1. orthorhombic lithium manganese(III) oxide: r2SCAN+rVV10 average volume per atom 9 Å3/atom; vs experiment: volume 9.24 Å³/atom (diffraction)
2. Mn2Co3NiGe2 in I-42d: r2SCAN energetic preference for ferromagnetism over the lowest-lying alternative ordering 187 meV per magnetic atom
3. Zn(OH)2 in Cmc21: r2SCAN total magnetic moment per atom 0.0 Bohr magnetons per atom
4. Li3 Pd1 in Pm-3n, no. 223: r2SCAN formation energy per atom -0.2 eV/atom
5. As2 Au1 Pr1 in Cmce, no. 64: r2SCAN average volume per atom 22 Å3/atom
6. MgMnTe2 in P-3m1: r2SCAN+rVV10 formation energy per atom -0.8 eV/atom
7. CsNb(PO4)2 in C2/m: PBE computed direct band gap 2.77 eV
8. Co1 P2 U1 in P4/nmm, no. 129: r2SCAN ρ 9.26 g/cm^3, signed distance to the hull of all other phases (positive above) 75 meV/atom, E<sub>coh</sub> per atom 5.12 eV/atom, total DOS at the Fermi energy 0.60 per eV per atom
9. Ca1 H3 Li1 in R-3c, no. 167: DD-RSH-CAM computed energy by which the lowest direct gap exceeds the band gap with the DD-RSH-CAM functional 0.03 eV
10. ZnTiN2 in P3m1, compare: structure: RPBE against the same structure relative energy ΔE<sub>RPBE</sub> with respect to the trial's reported lower-energy structure 84 meV/atom
11. CrB-type YGe: PBE ρ 5.85 g/cm^3, signed distance to the hull of all other phases (positive above) -40 meV/atom, E<sub>coh</sub> per atom 4.86 eV/atom, total DOS at the Fermi energy 0.49 per eV per atom
12. Pb1 Pd15 Tl4 in P4/mmm, no. 123: r2SCAN computed band gap 0.0 eV
13. Cl12 Fe1 Li1 W3 in P312, no. 149: r2SCAN+U+rVV10 average volume per atom 23 Å3/atom
14. Hg7 Pb5 Pt2 Rh4 in Cm, no. 8: r2SCAN+rVV10 bulk modulus B<sub>0</sub> 95 GPa
15. Mn2FeP in I-4: r2SCAN maximum atomic magnetic moment μ<sub>max</sub> 3.22 μ_B, spontaneous magnetization 0.47 T, magnitude of the spin polarisation of the Fermi-level density of states 13 %, energetic preference for ferromagnetism over the lowest-lying alternative ordering -38 meV per magnetic atom
16. C2 La1 W1 in Cmcm, no. 63: r2SCAN ρ 8.87 g/cm^3, E<sub>coh</sub> per atom 6.99 eV/atom, total DOS at the Fermi energy 0.53 per eV per atom
17. B3 Mn1 Mo2 in Cmcm, no. 63: r2SCAN total magnetic moment per atom 0.4 Bohr magnetons per atom
18. Br6 K2 Ni1 in P-3m1, no. 164: HSE06 computed band gap 1.0 eV
19. ThFeAsN in P4/nmm, transition: Néel: PBE linear response, Monte Carlo Néel point calculated by the linear-response method 118 K
20. LiSc3Al3Si2 in Amm2: PBE ρ 2.91 g/cm^3, E<sub>coh</sub> per atom 4.22 eV/atom, total DOS at the Fermi energy 0.64 per eV per atom
21. GdB<sub>3</sub>O<sub>6</sub> (gadolinium metaborate) in P2<sub>1</sub>, no. 4: r2SCAN ρ 5.58 g/cm^3, signed distance to the hull of all other phases (positive above) 17 meV/atom, E<sub>coh</sub> per atom 6.89 eV/atom
22. thortveitite-type cadmium pyrovanadate: r2SCAN+U bulk modulus B<sub>0</sub> 96 GPa
23. Nb<sub>3</sub>Br<sub>8</sub> (triniobium octabromide) in P3m1, no. 156: HSE06 computed direct band gap 1.26 eV; vs experiment: Nb3Br8 (layer-dimerized low-temperature phase, R-3m): optical gap 0.37 eV (single crystal, FTIR transmission spectroscopy)
24. HfCCl in C2/m: r2SCAN+rVV10 ρ 7.31 g/cm^3, E<sub>coh</sub> per atom 6.49 eV/atom, total DOS at the Fermi energy 0.244 per eV per atom
25. Ra2LaReO6 in Ima2: HSE06 (remark: the magnetic order is undecided) maximum atomic magnetic moment μ<sub>max</sub> 0.44 μ_B, spontaneous magnetization 0.00 T
26. Cr3 K1 O8 in C2/m, no. 12: r2SCAN maximum atomic magnetic moment μ<sub>max</sub> 2.22 μ_B, spontaneous magnetization 0.00 T, energetic preference for ferromagnetism over the lowest-lying alternative ordering -12.2 meV per magnetic atom
27. scacchite (manganese dichloride), element: Mn: r2SCAN+U (U by linear response) energy gap E<sub>g</sub> in r2SCAN+U (Hubbard parameter computed with the same functional, without V) 4.84 eV
28. Be2 C2 Th1 in Fddd, no. 70: PBE bulk modulus B<sub>0</sub> 162 GPa
29. B6 Ti2 W1 in P6/mmm, no. 191: PBE formation energy per atom -0.8 eV/atom
30. Fe1 O6 Ru1 Sr2 in R-3, no. 148: r2SCAN+U total magnetic moment per atom 0.0 Bohr magnetons per atom
31. Ba2 N4 Ti1 Zn2 in P4<sub>2</sub>/mcm, no. 132: r2SCAN+rVV10 average volume per atom 16 Å3/atom
32. Ag3 S8 in R-3, no. 148: PBE total magnetic moment per atom 0.0 Bohr magnetons per atom